* Mg<sub>2</sub>CdC<sub>3</sub>N<sub>6</sub> (space group C2/m, no. 12): DFT-HSE06 (remark: doubtful: it includes the strain energy of another functional's geometry) formation energy referenced to the R-3m phases of MgCN<sub>2</sub> and CdCN<sub>2</sub> 4.959 meV per atom
* Ru<sub>3</sub>ZnAl<sub>4</sub> (space group Pmmm, no. 47): TM computed energy band gap 0.0 eV
* MgTiF6 (space group Fm-3m), on the lattice of MgZrF6: DFT-PBEsol lowest Γ-point phonon frequency excluding acoustic modes (imaginary reported as negative) 94.86 cm⁻¹, one-third of the trace of the high-frequency dielectric tensor 2.177, direction-averaged n(0) 1.475, extraordinary minus ordinary refractive index 0.000
* BaCd2Pb3S6 (space group C2/m): DFT-r2SCAN (remark: without LO-TO splitting) highest optical phonon frequency at Γ 269 cm⁻¹
* YLi4Ag (space group F-43m): WC V/N 18 Å^3/atom
* ZrTa2Ru (space group P4mm): DFT-PBEsol bulk modulus K 196 GPa
* ZnGa₂SeSTe₂ (space group P1), (100) biaxial strain, ε = -3%: DD-PBE0 computed minimum vertical band gap 2.038 eV
* Ga<sub>2</sub>PBi (space group I-42d, no. 122): DFT-HSE06 E<sub>form</sub> -0.2 eV per atom
* KRbPdH<sub>2</sub> (space group Cmcm, no. 63): DFT-HSE06 computed energy band gap 1.7 eV
* Sc<sub>2</sub>SbTe (space group P-6m2, no. 187): PET-MAD-S 1.6 (machine-learned potential) E<sub>form</sub> -1.3 eV per atom
* Cu<sub>3</sub>Au<sub>3</sub>Ga<sub>2</sub> (space group Fmmm, no. 69): PBEsol+D3(BJ) (remark: doubtful: it includes the strain energy of another functional's geometry) E<sub>form</sub> -0.1 eV per atom
* Ba<sub>6</sub>S<sub>5</sub>Te (space group C2/m, no. 12), sheared by +4.5% between the [001] and [010] axes: DFT-PBEsol lowest Γ-point phonon frequency excluding acoustic modes (imaginary reported as negative) 59.70 cm⁻¹, one-third of the trace of the high-frequency dielectric tensor 5.271, direction-averaged n(0) 2.296
* A15 Cr3Pt (space group Pm-3n), at 3 GPa: DFT-HSE06 (remark: doubtful: the run may have ended in a false, metastable or unconverged electronic or spin state; without LO-TO splitting) highest optical phonon frequency at Γ 251 cm⁻¹
* Sc<sub>4</sub>In<sub>3</sub>N<sub>7</sub> (space group R3m, no. 160), under uniaxial strain of -3% in the [0001] direction: DFT-PBEsol ΔE vs. the undeformed cell 11.21 meV per atom, uniaxial normal stress (compression negative) -10.06 GPa
* HfMoSn<sub>2</sub>S<sub>8</sub> (space group C2/m, no. 12), under an applied pressure of 0.5 GPa: DFT-r2SCAN (remark: without LO-TO splitting) highest optical phonon frequency at Γ 342 cm⁻¹
* IrSF (space group P3m1): SevenNet-l3i5+D3(BJ) (machine-learned potential) E<sub>form</sub> -0.6 eV per atom
* Cu<sub>4</sub>Zn<sub>2</sub>Si<sub>2</sub>Se<sub>7</sub>S (space group Pm, no. 6): PET-OMAD-S (machine-learned potential) bulk modulus K 71 GPa
* NiAs-type scandium monotelluride (space group P6<sub>3</sub>/mmc, no. 194), -1% equibiaxial strain in (11-20): DFT-HSE06 DOS within ~0.2 eV of E<sub>F</sub> 0.509 states/eV per atom, ΔE vs. the undeformed cell 1.891 meV per atom, mean in-plane stress σ<sub>∥</sub> (positive = tensile) -1.262 GPa
* LaCuO<sub>3</sub> (space group R-3c, no. 167): DFT-r2SCAN (remark: without LO-TO splitting) highest optical phonon frequency at Γ 592 cm⁻¹
* CsKNa<sub>2</sub>Se<sub>2</sub> (space group P4mm, no. 99), constrained to the CsKNa<sub>2</sub>S<sub>2</sub> lattice: DFT-PBEsol computed minimum vertical band gap 2.362 eV
* MoSi2-type Ti2Zn (space group I4/mmm): LDA+SOC V/N 15 Å^3/atom
* B2Al3P3Sb2 (space group R3m): PET-OMAD-S (machine-learned potential) (remark: without LO-TO splitting) highest optical phonon frequency at Γ 675 cm⁻¹
* lithium tetrathioantimonate (Li<sub>3</sub>SbS<sub>4</sub>) (space group I-42m, no. 121): BLYP Γ-point frequency of the computational cell's topmost phonon branch 348.7 cm⁻¹
* K<sub>3</sub>HfZr<sub>2</sub>Te<sub>6</sub> (space group Cm, no. 8): DFT-PBEsol (remark: doubtful: it relaxed to a cell whose proportions differ from the given one's by over 8%) V/N 30 Å^3/atom
* skippenite (Bi2Se2Te) (space group R-3m), at 6 GPa: HSE06+D3(BJ) computed minimum vertical band gap 0.887 eV; vs experiment: Bi2Se2Te (alloy, R-3m) at ambient pressure: band gap 0.25 eV (ARPES at 10-80 K)
* PtPd5As (space group P4/mmm): DFT-PBEsol (remark: without LO-TO splitting) highest optical phonon frequency at Γ 252 cm⁻¹
* TiPdNiAu (space group I-4m2, no. 119): PBEsol+SOC DOS within ~0.2 eV of E<sub>F</sub> 0.419 states/eV per atom
* manganese distannide (MnSn<sub>2</sub>) (space group I4/mcm, no. 140): DFT-HSE06 computed energy band gap 0.0 eV
* AlGa3N2Sb2 (space group P3m1): r2SCAN-L V/N 19 Å^3/atom
* Ba<sub>4</sub>O<sub>3</sub>F (space group Pm-3m, no. 221): SevenNet-0 (machine-learned potential) V/N 23 Å^3/atom
* PbHgSSe (space group P3m1, no. 156): DFT-PBEsol lowest Γ-point phonon frequency excluding acoustic modes (imaginary reported as negative) 34.80 cm⁻¹
* InCdGaF6 (space group P312), +3.6% biaxial strain in the (0001) plane: PET-MAD-S 1.6 (machine-learned potential) V/N 17 Å^3/atom